Computed values

crystal & symmetry & case & measured & theory & remark & theoretical energy band gap [eV] \\
\hline
spinel CdCr2Se4 & Fd-3m & - & optical gap = 1.32 eV (spinel, 298 K, optical absorption edge) & HSE06 hybrid DFT & - & 1.11 \\
B1 magnesia & - & +1.6% equibiaxial strain in (111), other strain components zero & unstrained MgO (rock-salt, Fm-3m): band gap = 7.8 eV (approximate) & HSE06@PBE & - & 5.85 \\
WMoS4 & P-6m2 & +1.5% biaxial strain in the (0001) plane & unstrained WMoS4 (alloy, P63/mmc): band gap = 1.4 eV (photoluminescence at ambient conditions) & PBE0@PBE & - & 1.82 \\
rhombohedral LuSeF & R-3m & in the LuSF lattice & - & HSE06@PBE & - & 2.54 \\
SnGeS2Se2 & - & 2D sheet, +1% uniaxial strain along the shortest lattice vector & - & HSE06@PBE & - & 0.94 \\
cubic silver(I) oxide & - & - & band gap = 1.4 eV & HSE06+D3(BJ) & - & 1.12 \\
rhombohedral Co3NiAl4 intermetallic & R3 & ε_[11-20] = -1.5%, uniaxial & - & GGA-PBE & - & 0.00 \\
tetragonal HfO2 (hafnia) & P4_2/nmc & - & HfO2 (phase not stated): band gap = 5.93 eV & GW (G₀W₀@PBE) & - & 6.25 \\
orthorhombic ZrSi3O8 & Cmmm & - & - & GGA-PBE & - & 2.97 \\
Cu3CoNi2P3 & Amm2 & -1.5% biaxial strain in the (010) plane, other dimensions held & - & MS2 & - & 0.00 \\
trigonal barium cadmium phosphide BaCd2P2 & P-3m1 & at p = 6 GPa & BaCd2P2 (P-3m1) at ambient pressure: band gap = 1.51 eV (extrapolated with Varshni's formula, for 0 K, by photoluminescence) & GGA-PBEsol & doubtful & 0.89 \\
tetragonal AlBN2 & P-4m2 & (110)-plane biaxial strain: +2% & - & RPBE+D3 & - & 3.14 \\
hexagonal vanadium rhenium sulfide VReS4 & P-6m2 & at p = 6 GPa & - & rev-vdW-DF2 & - & 0.00 \\
zinc-blende titanium monocarbide & F-43m & - & - & HSE06 hybrid DFT & - & 1.14 \\
trigonal SbNbAs2Cl2 & P3m1 & in the SbNbP2Cl2 lattice & - & PBE+D3(BJ) & - & 0.00 \\
rhombohedral Sn2HfSiO8 & R3m & in the Sn2GeSiO8 lattice & - & GGA-PBEsol & - & 3.16 \\
monoclinic Mo4S7Se & Pm & ε_[010] = +2.25%, uniaxial & - & HSE06@PBE & - & 1.21 \\
monoclinic SnSi2O6 & C2 & +2.4% equibiaxial strain in (010), other strain components zero & - & GGA-PBE & - & 3.18 \\
trigonal TlGaSeTe & P3m1 & (0001)-plane biaxial strain: -1.2% & - & PBE+D3 & - & 0.00 \\
rhombohedral zinc bismuth tin oxide ZnBi2SnO6 & R3 & - & - & GGA-PBEsol & - & 3.02 \\
In4AsN3 & P-43m & +0.75% uniaxial strain along [111] & - & r²SCANh & doubtful: the k-mesh, or the interpolation on it, may be too coarse & 0.24 \\
cubic potassium antimonide & - & at p = 2 GPa & K3Sb (cubic, Fm-3m): band gap = 1.4 eV (p-type) & GW (G₀W₀@LDA) & - & 2.35 \\
PbSiAs2 & R3m & - & - & vdW-DF & - & 0.00 \\
tetragonal Ga5PAs4 & I-4 & (001)-plane biaxial strain: +0.75% & unstrained GaP0.2As0.8 (alloy, F-43m): band gap = 1.65 eV (300 K, direct, electroreflectance) & PBE0 & - & 1.80 \\
orthorhombic Cl (chlorine) & Cmce & at p = 2 GPa & - & PBE+D3(BJ) & - & 0.00 \\
monoclinic Ga3Al2P4As & Cm & ε_[001] = +3%, uniaxial & - & HSE06@PBE & - & 1.99 \\
monoclinic GeSi5N8 & Pm & ε_[001] = +1.2%, uniaxial & - & GFN1-xTB (tight binding) & - & 3.78 \\
monoclinic HfZrO4 (HZO) & Pc & ε_[010] = +2.4%, uniaxial & - & SCAN & - & 4.58 \\
tetragonal ZnSnSb2 (zinc tin antimonide) & P-4m2 & - & ZnSnSb2 (phase not stated): band gap = 0.4 eV (298 K) & optB88-vdW & - & 0.00 \\
tetragonal RuO2 (ruthenium(IV) oxide) & P4_2/mnm & (001)-plane biaxial strain: +2.4% & unstrained RuO2 (rutile, P42/mnm): band gap = 0 eV (metallic, no gap) & r²SCAN+rVV10 & - & 0.00 \\
trigonal Zn2SeS & P3m1 & - & - & HSE06 hybrid DFT & - & 2.61 \\
orthorhombic GeSi11 & Pmm2 & ε_[010] = +1%, uniaxial & - & HSE06 hybrid DFT & - & 1.06 \\